Computed values

Within HSE06 hybrid DFT, kesterite-type SnZnCu2S4 is found to have a mean atomic volume of 20.2 Å^3/atom. Measurements on it find a volume of 20.02 Å³/atom (293 K, diffraction).
SnSr4N4 (space group No. 2) was studied in r2SCAN meta-GGA, where its mean atomic volume equals 19.3 Å^3/atom.
Within r2SCAN meta-GGA, Gd4GaTe3 (space group P2/c) is found to have a mean atomic volume of 29.7 Å^3/atom.
V4HfPa4Si3O28 (space group No. 146) was studied in r2SCAN meta-GGA, where its mean atomic volume equals 18.8 Å^3/atom.
KSi18As6 (space group No. 162) was studied in r2SCAN meta-GGA, where its mean atomic volume equals 24.0 Å^3/atom.
ReW7Mg23CuO48 (space group No. 1) was studied in r2SCANh, where its mean atomic volume equals 10.1 Å^3/atom.
Within r2SCAN meta-GGA, AlLa3O (space group No. 221) is found to have a mean atomic volume of 25.6 Å^3/atom.
AuBaSb (space group No. 216) was studied in r2SCANh, where its mean atomic volume equals 32.1 Å^3/atom. In experiments on AuBaSb (P63/mmc), the volume is 30.26 Å³/atom (293 K, diffraction).